Relaxed structures from a DFT study of Bi on Sb's site in Sb2Se3 (Pnma)

They can include metastable forms and reference structures, such as a clean host or a free molecule. Learned potentials proposed many of the starting structures, and made any amorphous part.

A periodic cell (BiSb47Se72), relaxed in r2SCAN+rVV10:
120
Lattice="0 11.9659 11.609 0 11.9659 -11.609 -12.0115 0 11.609" pbc="T T T"
Se -0.629 10.968 -7.317
Se -0.63 14.953 -7.314
Sb -1.733 12.962 -5.362
Sb -1.744 8.958 -5.348
Sb -6.354 10.96 -3.82
Se -2.527 6.979 -3.555
Se -2.527 10.97 -3.553
Se -2.525 14.953 -3.554
Se -8.525 10.969 -2.255
Sb -0.335 3.008 -1.99
Sb -0.347 6.99 -1.991
Sb -0.349 10.97 -1.994
Sb -0.349 14.949 -1.994
Sb -0.349 18.93 -1.993
Se -5.359 8.972 -1.5
Se -5.368 12.957 -1.493
Se -5.359 16.953 -1.501
Se -1.541 4.998 -0.643
Se -1.533 8.98 -0.633
Se -1.532 12.96 -0.631
Se -1.534 16.94 -0.634
Se -1.54 20.924 -0.643
Sb -7.743 8.97 -0.447
Sb -7.751 12.96 -0.441
Sb -4.256 6.987 0.441
Sb -4.259 10.972 0.439
Sb -4.264 14.957 0.436
Sb -4.255 18.947 0.441
Se -10.476 10.903 0.595
Se -6.639 6.98 1.492
Se -6.643 10.967 1.49
Se -6.645 14.955 1.496
Bi -11.781 12.964 1.989
Se -3.467 4.987 2.246
Se -3.471 8.976 2.248
Se -3.474 12.963 2.247
Se -3.473 16.946 2.246
Se -3.466 20.939 2.246
Se -9.477 8.964 3.538
Se -9.474 16.961 3.541
Se -9.46 12.96 3.552
Sb -5.639 4.99 3.81
Sb -5.643 8.978 3.814
Sb -5.643 12.965 3.818
Sb -5.641 16.954 3.814
Sb -5.64 20.943 3.808
Se -0.639 6.987 4.321
Se -0.637 10.975 4.318
Se -0.638 14.952 4.312
Se -0.64 18.935 4.321
Se -4.457 2.995 5.176
Se -4.463 6.98 5.173
Se -4.462 10.967 5.176
Se -4.463 14.957 5.176
Se -4.462 18.946 5.173
Se -4.457 22.93 5.174
Sb -10.246 10.973 5.333
Sb -10.246 14.941 5.332
Sb -10.263 6.981 5.357
Sb -10.264 18.936 5.361
Sb -1.735 8.983 6.245
Sb -1.735 16.941 6.248
Sb -1.745 5.003 6.263
Sb -1.74 12.97 6.265
Se -7.53 0.995 6.424
Se -7.536 4.978 6.429
Se -7.537 8.974 6.427
Se -7.528 12.96 6.434
Se -7.535 16.944 6.428
Se -7.535 20.938 6.427
Se -11.364 4.987 7.305
Se -11.368 8.975 7.293
Se -11.357 12.963 7.284
Se -11.37 16.946 7.297
Sb -6.355 2.986 7.796
Sb -6.362 6.972 7.785
Sb -6.353 10.961 7.79
Sb -6.351 14.95 7.793
Sb -6.36 18.939 7.785
Se -2.529 6.979 8.056
Se -2.525 10.969 8.062
Se -2.533 14.958 8.068
Se -8.535 2.986 9.349
Se -8.526 6.978 9.358
Se -8.527 10.965 9.356
Se -8.527 14.954 9.355
Se -8.528 18.938 9.354
Sb -0.337 10.95 9.62
Se -5.357 8.969 10.112
Se -5.358 12.96 10.111
Se -5.358 16.952 10.113
Se -1.54 12.965 10.964
Sb -7.744 4.97 11.161
Sb -7.739 8.969 11.166
Sb -7.741 12.957 11.161
Sb -7.742 16.943 11.165
Sb -4.258 10.963 12.041
Sb -4.262 14.968 12.042
Se -10.479 3.058 12.203
Se -10.46 7.008 12.228
Se -10.467 10.971 12.236
Se -10.468 14.95 12.234
Se -10.462 18.915 12.223
Se -6.639 6.974 13.1
Se -6.636 10.97 13.102
Se -6.638 14.953 13.103
Sb -11.643 5.013 13.569
Sb -11.651 8.986 13.6
Sb -11.649 12.961 13.596
Sb -11.65 16.939 13.594
Sb -11.644 20.911 13.563
Se -3.468 12.963 13.85
Se -9.475 8.97 15.162
Se -9.478 12.962 15.165
Se -9.478 16.948 15.161
Sb -5.635 12.967 15.439
Sb -10.262 10.963 16.972
Sb -10.267 14.955 16.973
Se -11.368 8.975 18.918
Se -11.361 12.959 18.911

A periodic cell (BiSb47Se72, charge +2), relaxed in r2SCAN+rVV10:
120
Lattice="0 11.9659 11.609 0 11.9659 -11.609 -12.0115 0 11.609" pbc="T T T"
Bi -0.085 13.139 -9.644
Se -0.663 10.96 -7.339
Se -0.716 15.011 -7.346
Sb -1.786 8.981 -5.33
Sb -1.785 13.001 -5.28
Sb -6.404 10.961 -3.802
Se -2.524 7.023 -3.527
Se -2.52 10.984 -3.53
Se -2.517 14.994 -3.511
Se -8.575 10.977 -2.217
Sb -0.332 7.021 -1.96
Sb -0.317 11.001 -1.982
Sb -0.334 3.053 -1.924
Sb -0.312 14.943 -1.947
Sb -0.247 18.944 -1.777
Se -5.371 8.968 -1.518
Se -5.358 12.966 -1.505
Se -5.363 16.962 -1.498
Se -1.562 5.068 -0.625
Se -1.523 9.019 -0.626
Se -1.525 12.978 -0.632
Se -1.522 16.933 -0.563
Se -1.382 20.971 -0.581
Sb -7.732 12.976 -0.453
Sb -7.727 8.956 -0.428
Sb -4.266 6.969 0.444
Sb -4.232 10.968 0.427
Sb -4.24 18.965 0.448
Sb -4.264 14.974 0.455
Se -10.28 11.146 1.106
Se -6.646 6.979 1.501
Se -6.594 10.958 1.492
Se -6.64 14.969 1.509
Se -3.476 4.998 2.25
Se -3.446 8.973 2.239
Se -3.454 12.965 2.24
Se -3.469 16.961 2.259
Se -3.453 20.947 2.251
Se -9.453 12.379 3.009
Se -9.538 17.045 3.549
Se -9.457 8.842 3.646
Sb -5.632 5.001 3.827
Sb -5.6 8.986 3.814
Sb -5.627 12.962 3.797
Sb -5.642 16.964 3.808
Sb -5.624 20.948 3.818
Se -0.623 18.93 4.3
Se -0.657 7.056 4.374
Se -0.661 10.985 4.378
Se -0.662 14.941 4.371
Se -4.458 3.013 5.209
Se -4.445 6.983 5.201
Se -4.449 10.982 5.188
Se -4.478 14.957 5.181
Se -4.477 18.949 5.198
Se -4.463 22.933 5.215
Sb -10.288 10.866 5.315
Sb -10.211 19.051 5.26
Sb -10.419 15.121 5.438
Sb -10.275 6.869 5.464
Sb -1.76 12.979 6.239
Sb -1.801 5.069 6.315
Sb -1.719 8.964 6.253
Sb -1.8 16.909 6.344
Se -7.538 1.01 6.423
Se -7.536 5.003 6.446
Se -7.543 8.971 6.421
Se -7.619 12.96 6.368
Se -7.584 16.942 6.407
Se -7.56 20.936 6.434
Se -11.298 16.91 7.191
Se -11.401 4.987 7.334
Se -11.366 9.004 7.262
Se -11.385 12.997 7.3
Sb -6.409 10.992 7.742
Sb -6.418 14.938 7.737
Sb -6.37 2.999 7.813
Sb -6.349 6.985 7.804
Sb -6.4 18.934 7.791
Se -2.423 6.952 8.133
Se -2.538 10.976 8.102
Se -2.541 14.974 8.111
Se -8.548 2.998 9.374
Se -8.522 6.997 9.363
Se -8.539 10.981 9.362
Sb -0.299 10.959 9.41
Se -8.549 14.947 9.366
Se -8.552 18.942 9.384
Se -5.338 8.997 10.105
Se -5.351 12.969 10.12
Se -5.372 16.943 10.11
Se -1.532 13.006 10.959
Sb -7.737 5.006 11.17
Sb -7.716 8.993 11.164
Sb -7.733 12.967 11.173
Sb -7.748 16.936 11.175
Sb -4.251 10.978 12.018
Sb -4.28 14.97 12.027
Se -10.466 7.069 12.215
Se -10.462 11.003 12.234
Se -10.557 3.13 12.273
Se -10.464 14.927 12.251
Se -10.49 18.902 12.339
Se -6.624 6.995 13.107
Se -6.611 10.979 13.103
Se -6.641 14.958 13.118
Sb -11.714 5.119 13.551
Sb -11.683 9.037 13.554
Sb -11.67 12.966 13.599
Sb -11.681 16.893 13.615
Se -3.47 12.976 13.854
Sb -11.712 20.82 13.891
Se -9.488 9.059 15.134
Se -9.504 12.965 15.184
Se -9.487 16.91 15.192
Sb -5.626 12.975 15.487
Sb -10.273 11.005 17.023
Sb -10.253 14.953 16.963
Se -11.374 9.013 18.997
Se -11.404 12.976 18.963

A periodic cell (BiSb47Se72, charge +2), relaxed in r2SCAN+rVV10:
120
Lattice="0 11.9659 11.609 0 11.9659 -11.609 -12.0115 0 11.609" pbc="T T T"
Bi -0.112 12.961 -9.933
Se -0.592 10.983 -7.302
Se -0.591 14.923 -7.298
Sb -1.784 8.948 -5.362
Sb -1.742 12.957 -5.383
Sb -6.378 10.953 -3.85
Se -2.53 6.979 -3.565
Se -2.543 10.953 -3.578
Se -2.542 14.949 -3.575
Se -8.534 10.982 -2.266
Sb -0.328 3.049 -2.13
Sb -0.358 6.963 -1.966
Sb -0.37 10.947 -2.016
Sb -0.366 14.951 -2.016
Sb -0.357 18.935 -1.966
Se -5.359 8.974 -1.527
Se -5.341 12.94 -1.472
Se -5.367 16.903 -1.538
Se -1.53 12.953 -0.667
Se -1.509 4.963 -0.647
Se -1.543 8.959 -0.627
Se -1.545 16.944 -0.628
Se -1.508 20.951 -0.646
Sb -7.74 8.961 -0.475
Sb -7.74 12.934 -0.424
Sb -4.246 10.965 0.375
Sb -4.249 14.922 0.369
Sb -4.212 7.011 0.463
Sb -4.225 18.882 0.458
Se -10.421 11.01 0.782
Se -6.654 6.894 1.363
Se -6.602 10.938 1.488
Se -6.606 14.945 1.477
Se -3.479 4.944 2.204
Se -3.473 8.897 2.212
Se -3.37 12.945 2.163
Se -3.479 16.995 2.203
Se -3.487 20.939 2.2
Se -9.479 8.928 3.588
Se -9.474 16.979 3.598
Sb -5.517 12.957 3.738
Sb -5.637 4.955 3.783
Sb -5.645 8.955 3.826
Sb -5.643 16.955 3.831
Sb -5.641 20.951 3.785
Se -8.964 12.96 4.085
Se -0.649 6.996 4.325
Se -0.655 10.96 4.293
Se -0.651 14.947 4.288
Se -0.653 18.908 4.315
Se -4.456 2.948 5.123
Se -4.404 10.897 5.108
Se -4.402 15.011 5.106
Se -4.457 22.945 5.126
Se -4.467 6.929 5.157
Se -4.464 18.976 5.156
Sb -10.258 6.939 5.301
Sb -10.255 18.974 5.317
Sb -10.301 10.856 5.505
Sb -10.298 15.044 5.503
Se -7.569 12.945 6.065
Sb -1.751 8.962 6.231
Sb -1.742 12.956 6.174
Sb -1.747 16.947 6.227
Sb -1.78 4.999 6.256
Se -7.548 0.965 6.363
Se -7.553 4.883 6.375
Se -7.513 8.855 6.393
Se -7.509 17.021 6.395
Se -7.553 20.979 6.375
Se -11.395 4.937 7.338
Se -11.404 8.927 7.298
Se -11.382 12.951 7.326
Se -11.405 16.981 7.311
Sb -6.351 6.851 7.749
Sb -6.377 2.942 7.758
Sb -6.346 19.016 7.75
Sb -6.474 10.794 7.873
Sb -6.471 15.083 7.882
Se -2.529 10.986 8.041
Se -2.533 14.929 8.043
Se -2.534 6.965 8.051
Se -8.534 2.924 9.344
Se -8.55 6.884 9.296
Se -8.663 10.974 9.289
Se -8.661 14.913 9.292
Se -8.541 18.99 9.304
Sb -0.325 10.89 9.491
Se -5.48 9.045 9.849
Se -5.466 16.839 9.862
Se -5.42 12.943 10.072
Se -1.597 12.959 10.879
Sb -7.748 4.939 11.13
Sb -7.823 8.907 11.073
Sb -7.811 16.955 11.081
Sb -7.784 12.931 11.174
Sb -4.307 10.973 11.985
Sb -4.304 14.915 11.993
Se -10.46 6.966 12.221
Se -10.486 10.953 12.21
Se -10.486 14.948 12.206
Se -10.465 18.942 12.216
Se -10.407 2.933 12.4
Se -6.667 7.024 12.964
Se -6.699 10.928 13.005
Se -6.695 14.946 13.015
Sb -11.669 16.95 13.544
Sb -11.623 4.97 13.614
Sb -11.668 8.962 13.551
Sb -11.679 12.957 13.55
Sb -11.638 20.947 13.607
Se -3.55 12.936 13.779
Se -9.492 8.976 15.13
Se -9.5 12.951 15.128
Se -9.491 16.93 15.122
Sb -5.719 12.952 15.464
Sb -10.271 10.973 16.928
Sb -10.27 14.942 16.928
Se -11.4 9.004 18.95
Se -11.392 12.958 18.875

A periodic cell (BiSb23Se36, charge +2), relaxed in r2SCAN+rVV10:
60
Lattice="0 0 -11.609 0 -11.9659 0 -12.0115 0 0" pbc="T T T"
Sb -4.25 -8.962 -11.156
Sb -4.271 -4.981 -11.196
Sb -4.253 -1.015 -11.192
Se -11.036 -9.357 -11.111
Se -10.566 -5.114 -10.972
Se -10.468 -1.114 -10.925
Se -6.602 -8.99 -10.07
Se -6.638 -4.986 -10.106
Se -6.615 -0.994 -10.125
Sb -11.752 -3.064 -9.774
Sb -11.974 -6.991 -9.601
Se -3.397 -10.978 -9.37
Se -3.456 -6.979 -9.372
Se -3.434 -2.974 -9.391
Bi -11.915 -11.282 -9.195
Se -9.613 -7.084 -8.248
Se -9.537 -3.006 -8.135
Se -9.49 -10.987 -8.006
Sb -5.558 -10.946 -7.767
Sb -5.63 -6.962 -7.765
Sb -5.58 -2.958 -7.78
Se -0.675 -8.988 -7.295
Se -0.715 -4.97 -7.334
Se -0.639 -1.122 -7.139
Sb -10.242 -5.012 -6.496
Se -4.447 -8.935 -6.4
Se -4.45 -4.958 -6.406
Se -4.41 -0.979 -6.377
Sb -10.255 -8.969 -6.286
Sb -10.21 -1.069 -6.187
Sb -1.809 -6.858 -5.412
Sb -1.747 -10.989 -5.313
Se -7.532 -11.013 -5.216
Se -7.589 -7.006 -5.234
Se -7.561 -3.025 -5.21
Sb -1.794 -2.959 -5.098
Se -11.4 -6.867 -4.425
Se -11.329 -10.942 -4.313
Se -11.321 -2.99 -4.231
Sb -6.437 -8.999 -3.827
Sb -6.43 -5.02 -3.842
Sb -6.372 -1.03 -3.846
Se -2.518 -8.958 -3.578
Se -2.493 -4.973 -3.462
Se -2.405 -0.88 -3.352
Sb -0.219 -8.626 -2.413
Se -8.598 -8.971 -2.249
Se -8.571 -5.009 -2.223
Se -8.546 -1 -2.243
Sb -0.015 -1.008 -2.031
Sb -0.246 -4.928 -1.866
Se -5.401 -10.961 -1.544
Se -5.387 -6.99 -1.485
Se -5.366 -2.995 -1.503
Se -1.55 -6.901 -0.731
Se -1.441 -2.884 -0.663
Sb -7.754 -10.975 -0.462
Se -0.9 -10.497 -0.503
Sb -7.755 -6.971 -0.429
Sb -7.736 -2.997 -0.411

A periodic cell (BiSb23Se36, charge +2), relaxed in HSE06:
60
Lattice="0 0 -11.609 0 -11.9659 0 -12.0115 0 0" pbc="T T T"
Sb -4.292 -8.95 -11.221
Sb -4.257 -4.986 -11.195
Sb -4.248 -1.002 -11.247
Se -10.581 -8.918 -10.935
Se -10.5 -4.975 -10.891
Se -10.335 -0.883 -10.537
Se -6.612 -8.981 -10.123
Se -6.602 -4.987 -10.13
Se -6.561 -1.01 -10.143
Bi -0.098 -10.834 -9.636
Sb -11.729 -6.945 -9.643
Se -3.454 -10.969 -9.434
Se -3.461 -6.977 -9.414
Sb -11.739 -3.077 -9.371
Se -3.422 -2.995 -9.429
Se -9.502 -11.618 -8.666
Se -9.584 -6.96 -8.022
Se -9.504 -3.067 -7.985
Sb -5.552 -10.953 -7.774
Sb -5.567 -6.954 -7.829
Sb -5.521 -2.973 -7.821
Se -0.709 -8.969 -7.307
Se -0.676 -1.002 -7.305
Se -0.614 -4.943 -7.245
Se -4.464 -8.943 -6.421
Se -4.452 -4.975 -6.42
Se -4.443 -0.974 -6.412
Sb -10.315 -1.079 -6.293
Sb -10.416 -8.805 -6.166
Sb -10.226 -5.013 -6.245
Sb -1.733 -2.998 -5.358
Se -7.592 -11.015 -5.25
Sb -1.787 -10.894 -5.305
Sb -1.832 -6.93 -5.253
Se -7.587 -7.028 -5.202
Se -7.557 -3.038 -5.204
Se -11.335 -7.05 -4.423
Se -11.422 -10.941 -4.305
Se -11.356 -2.903 -4.333
Sb -6.472 -9.029 -3.856
Sb -6.479 -1.022 -3.854
Sb -6.452 -5.031 -3.822
Se -2.473 -8.92 -3.51
Se -2.333 -4.974 -3.517
Se -2.496 -0.983 -3.547
Se -8.56 -8.997 -2.213
Se -8.542 -4.995 -2.203
Se -8.562 -1.002 -2.205
Sb -0.289 -0.923 -2.204
Sb -0.29 -8.901 -1.898
Sb -0.194 -4.917 -1.774
Se -5.372 -10.977 -1.506
Se -5.385 -6.991 -1.511
Se -5.364 -3.002 -1.527
Se -1.524 -10.895 -0.707
Se -1.529 -6.882 -0.623
Se -1.341 -2.89 -0.619
Sb -7.716 -10.983 -0.45
Sb -7.722 -7.004 -0.433
Sb -7.688 -3.015 -0.436

A periodic cell (BiSb23Se36), relaxed in HSE06:
60
Lattice="0 0 -11.609 0 -11.9659 0 -12.0115 0 0" pbc="T T T"
Sb -4.281 -8.953 -11.179
Sb -4.279 -4.972 -11.177
Sb -4.278 -0.989 -11.181
Se -10.483 -8.943 -10.986
Se -10.477 -5.022 -10.973
Se -10.483 -1.091 -10.993
Se -6.629 -8.974 -10.116
Se -6.63 -4.986 -10.119
Se -6.628 -0.997 -10.123
Bi -11.748 -10.999 -9.617
Sb -11.633 -6.994 -9.625
Sb -11.635 -3.035 -9.637
Se -3.484 -10.962 -9.391
Se -3.48 -6.97 -9.389
Se -3.483 -2.984 -9.389
Se -9.504 -10.981 -8.018
Se -9.526 -6.993 -8.027
Se -9.528 -3.01 -8.032
Sb -5.6 -10.939 -7.781
Sb -5.598 -6.952 -7.802
Sb -5.598 -2.963 -7.797
Se -0.627 -8.975 -7.281
Se -0.637 -4.984 -7.26
Se -0.629 -0.994 -7.28
Se -4.46 -8.94 -6.444
Se -4.468 -4.953 -6.442
Se -4.463 -0.969 -6.44
Sb -10.273 -9.015 -6.244
Sb -10.287 -5.014 -6.241
Sb -10.273 -1.014 -6.25
Sb -1.723 -10.942 -5.358
Sb -1.732 -2.979 -5.351
Sb -1.73 -6.949 -5.348
Se -7.528 -11 -5.166
Se -7.542 -7.015 -5.168
Se -7.544 -3.021 -5.165
Se -11.374 -10.971 -4.323
Se -11.382 -6.984 -4.318
Se -11.384 -2.987 -4.317
Sb -6.405 -9.001 -3.805
Sb -6.415 -5.018 -3.814
Sb -6.401 -1.031 -3.81
Se -2.485 -8.96 -3.569
Se -2.493 -4.968 -3.572
Se -2.49 -0.979 -3.573
Se -8.525 -8.986 -2.225
Se -8.53 -4.997 -2.224
Se -8.522 -1.006 -2.224
Sb -0.354 -8.926 -1.988
Sb -0.364 -4.953 -1.991
Sb -0.361 -0.981 -2.001
Se -5.385 -10.969 -1.487
Se -5.382 -6.982 -1.489
Se -5.381 -2.994 -1.491
Se -1.537 -10.931 -0.668
Se -1.539 -6.936 -0.661
Se -1.537 -2.962 -0.659
Sb -7.736 -10.995 -0.431
Sb -7.738 -7.007 -0.434
Sb -7.735 -3.01 -0.433

A periodic cell (BiSb23Se36, charge -1, net moment 1 μB), relaxed in HSE06:
60
Lattice="0 0 -11.609 0 -11.9659 0 -12.0115 0 0" pbc="T T T"
Sb -4.267 -8.945 -11.195
Sb -4.274 -4.965 -11.192
Sb -4.263 -0.982 -11.192
Se -10.491 -8.936 -11.014
Se -10.48 -5.014 -11
Se -10.486 -1.089 -11.01
Se -6.635 -8.973 -10.117
Se -6.634 -4.987 -10.115
Se -6.634 -1 -10.125
Sb -11.661 -6.995 -9.651
Sb -11.658 -3.023 -9.656
Bi -11.814 -10.999 -9.627
Se -3.485 -10.955 -9.399
Se -3.477 -6.967 -9.403
Se -3.48 -2.98 -9.4
Se -9.523 -10.994 -8.031
Se -9.536 -6.994 -8.044
Se -9.533 -3.018 -8.045
Sb -5.612 -10.935 -7.791
Sb -5.605 -6.947 -7.818
Sb -5.604 -2.955 -7.814
Se -0.634 -8.981 -7.285
Se -0.646 -4.981 -7.258
Se -0.632 -0.991 -7.283
Se -4.471 -8.938 -6.447
Se -4.477 -4.95 -6.449
Se -4.471 -0.963 -6.442
Sb -10.274 -9.019 -6.275
Sb -10.293 -5.011 -6.253
Sb -10.271 -1.013 -6.273
Sb -1.722 -10.941 -5.332
Sb -1.732 -6.948 -5.336
Sb -1.729 -2.977 -5.339
Se -7.514 -11.004 -5.161
Se -7.533 -7.019 -5.162
Se -7.532 -3.025 -5.163
Se -11.368 -10.971 -4.323
Se -11.385 -6.984 -4.32
Se -11.384 -2.99 -4.312
Sb -6.389 -9.004 -3.793
Sb -6.41 -5.024 -3.798
Sb -6.395 -1.037 -3.792
Se -2.48 -8.953 -3.556
Se -2.483 -4.961 -3.563
Se -2.481 -0.977 -3.554
Se -8.519 -8.988 -2.209
Se -8.528 -5 -2.211
Se -8.524 -1.01 -2.206
Sb -0.326 -8.928 -1.977
Sb -0.33 -4.957 -1.988
Sb -0.334 -0.994 -1.982
Se -5.379 -10.97 -1.484
Se -5.372 -6.981 -1.487
Se -5.369 -2.989 -1.487
Se -1.527 -10.938 -0.634
Se -1.533 -6.946 -0.64
Se -1.529 -2.97 -0.634
Sb -7.741 -10.994 -0.412
Sb -7.746 -7.013 -0.417
Sb -7.743 -3.01 -0.418

A periodic cell (BiSb23Se36, charge -2), relaxed in HSE06:
60
Lattice="0 0 -11.609 0 -11.9659 0 -12.0115 0 0" pbc="T T T"
Sb -4.254 -8.931 -11.21
Sb -4.267 -4.955 -11.205
Sb -4.242 -0.973 -11.204
Se -10.5 -8.933 -11.039
Se -10.492 -5.011 -11.014
Se -10.492 -1.085 -11.031
Se -6.644 -8.97 -10.11
Se -6.64 -4.986 -10.111
Se -6.642 -1.002 -10.12
Sb -11.703 -7.006 -9.674
Sb -11.699 -3.012 -9.684
Bi -11.885 -11.003 -9.646
Se -3.482 -10.948 -9.405
Se -3.473 -6.962 -9.412
Se -3.48 -2.976 -9.407
Se -9.548 -11 -8.057
Se -9.552 -7.011 -8.07
Se -9.545 -3.017 -8.068
Sb -5.621 -10.931 -7.801
Sb -5.613 -6.942 -7.831
Sb -5.613 -2.948 -7.824
Se -0.647 -8.983 -7.288
Se -0.652 -4.983 -7.274
Se -0.64 -0.989 -7.285
Se -4.479 -8.934 -6.451
Se -4.485 -4.946 -6.453
Se -4.477 -0.959 -6.445
Sb -10.279 -9.027 -6.301
Sb -10.297 -5.015 -6.284
Sb -10.272 -1.017 -6.3
Sb -1.714 -10.933 -5.304
Sb -1.73 -6.949 -5.313
Sb -1.724 -2.971 -5.316
Se -7.504 -11.008 -5.157
Se -7.528 -7.024 -5.156
Se -7.527 -3.028 -5.157
Se -11.359 -10.97 -4.306
Se -11.376 -6.979 -4.319
Se -11.373 -2.994 -4.31
Sb -6.376 -9.007 -3.781
Sb -6.406 -5.029 -3.785
Sb -6.385 -1.042 -3.78
Se -2.471 -8.942 -3.532
Se -2.459 -4.953 -3.54
Se -2.464 -0.979 -3.532
Se -8.518 -8.995 -2.2
Se -8.531 -5.005 -2.202
Se -8.524 -1.012 -2.195
Sb -0.28 -8.919 -1.957
Sb -0.276 -4.957 -1.968
Sb -0.293 -1.005 -1.958
Se -5.37 -10.971 -1.486
Se -5.363 -6.986 -1.491
Se -5.357 -2.983 -1.489
Se -1.52 -10.941 -0.626
Se -1.525 -6.948 -0.625
Se -1.522 -2.974 -0.607
Sb -7.744 -11.003 -0.394
Sb -7.762 -7.029 -0.402
Sb -7.755 -3.014 -0.402

A periodic cell (BiSb23Se36, charge +2), relaxed in DD-RSH-CAM:
60
Lattice="0 0 -11.609 0 -11.9659 0 -12.0115 0 0" pbc="T T T"
Sb -4.287 -8.951 -11.221
Sb -4.25 -4.986 -11.197
Sb -4.241 -1.003 -11.25
Se -10.579 -8.923 -10.943
Se -10.496 -4.974 -10.895
Se -10.329 -0.878 -10.539
Se -6.615 -8.981 -10.117
Se -6.604 -4.986 -10.123
Se -6.561 -1.01 -10.139
Bi -0.112 -10.841 -9.641
Sb -11.738 -6.947 -9.647
Se -3.45 -10.97 -9.427
Se -3.455 -6.978 -9.408
Sb -11.746 -3.07 -9.374
Se -3.415 -2.994 -9.424
Se -9.496 -11.615 -8.664
Se -9.577 -6.964 -8.027
Se -9.5 -3.068 -7.989
Sb -5.566 -10.952 -7.769
Sb -5.577 -6.954 -7.827
Sb -5.529 -2.972 -7.817
Se -0.714 -8.964 -7.31
Se -0.679 -1.001 -7.309
Se -0.62 -4.947 -7.248
Se -4.465 -8.943 -6.412
Se -4.452 -4.976 -6.411
Se -4.443 -0.971 -6.402
Sb -10.307 -1.075 -6.296
Sb -10.409 -8.809 -6.168
Sb -10.223 -5.015 -6.243
Sb -1.738 -3 -5.356
Se -7.594 -11.017 -5.26
Sb -1.793 -10.892 -5.306
Sb -1.835 -6.931 -5.255
Se -7.587 -7.028 -5.211
Se -7.556 -3.041 -5.214
Se -11.33 -7.048 -4.416
Se -11.418 -10.942 -4.301
Se -11.351 -2.906 -4.326
Sb -6.464 -9.029 -3.86
Sb -6.472 -1.024 -3.857
Sb -6.443 -5.032 -3.824
Se -2.479 -8.921 -3.504
Se -2.337 -4.974 -3.51
Se -2.499 -0.984 -3.542
Se -8.568 -8.996 -2.22
Se -8.55 -4.994 -2.21
Se -8.571 -1.001 -2.21
Sb -0.281 -0.924 -2.207
Sb -0.277 -8.9 -1.895
Sb -0.183 -4.913 -1.768
Se -5.369 -10.977 -1.514
Se -5.383 -6.991 -1.517
Se -5.362 -3.003 -1.534
Se -1.531 -10.894 -0.71
Se -1.528 -6.879 -0.616
Se -1.341 -2.885 -0.61
Sb -7.721 -10.982 -0.45
Sb -7.729 -7.003 -0.434
Sb -7.694 -3.014 -0.436

A periodic cell (BiSb23Se36), relaxed in DD-RSH-CAM:
60
Lattice="0 0 -11.609 0 -11.9659 0 -12.0115 0 0" pbc="T T T"
Sb -4.274 -8.955 -11.183
Sb -4.273 -4.971 -11.177
Sb -4.273 -0.989 -11.183
Se -10.487 -8.945 -10.995
Se -10.473 -5.022 -10.984
Se -10.484 -1.096 -10.999
Se -6.627 -8.975 -10.112
Se -6.628 -4.986 -10.113
Se -6.629 -0.997 -10.119
Bi -11.767 -10.999 -9.617
Sb -11.642 -6.994 -9.634
Sb -11.642 -3.038 -9.642
Se -3.477 -10.963 -9.387
Se -3.475 -6.971 -9.386
Se -3.476 -2.982 -9.386
Se -9.506 -10.984 -8.017
Se -9.529 -6.985 -8.029
Se -9.53 -3.015 -8.033
Sb -5.604 -10.939 -7.777
Sb -5.604 -6.952 -7.798
Sb -5.605 -2.962 -7.795
Se -0.623 -8.975 -7.288
Se -0.637 -4.982 -7.265
Se -0.627 -0.995 -7.288
Se -4.46 -8.94 -6.433
Se -4.468 -4.952 -6.433
Se -4.462 -0.968 -6.429
Sb -10.264 -9.013 -6.244
Sb -10.283 -5.011 -6.23
Sb -10.267 -1.014 -6.248
Sb -1.73 -10.944 -5.363
Sb -1.737 -6.946 -5.356
Sb -1.738 -2.982 -5.357
Se -7.526 -11.002 -5.176
Se -7.541 -7.016 -5.178
Se -7.542 -3.021 -5.177
Se -11.376 -10.97 -4.322
Se -11.388 -6.987 -4.312
Se -11.39 -2.984 -4.307
Sb -6.397 -9.002 -3.808
Sb -6.409 -5.017 -3.818
Sb -6.394 -1.032 -3.812
Se -2.481 -8.959 -3.571
Se -2.493 -4.969 -3.571
Se -2.486 -0.98 -3.571
Se -8.53 -8.985 -2.227
Se -8.535 -4.997 -2.227
Se -8.528 -1.006 -2.227
Sb -0.349 -8.928 -1.983
Sb -0.355 -4.954 -1.988
Sb -0.351 -0.977 -1.993
Se -5.388 -10.969 -1.49
Se -5.381 -6.98 -1.493
Se -5.38 -2.995 -1.495
Se -1.535 -10.93 -0.653
Se -1.538 -6.936 -0.651
Se -1.535 -2.961 -0.651
Sb -7.744 -10.993 -0.428
Sb -7.742 -7.004 -0.432
Sb -7.74 -3.01 -0.431
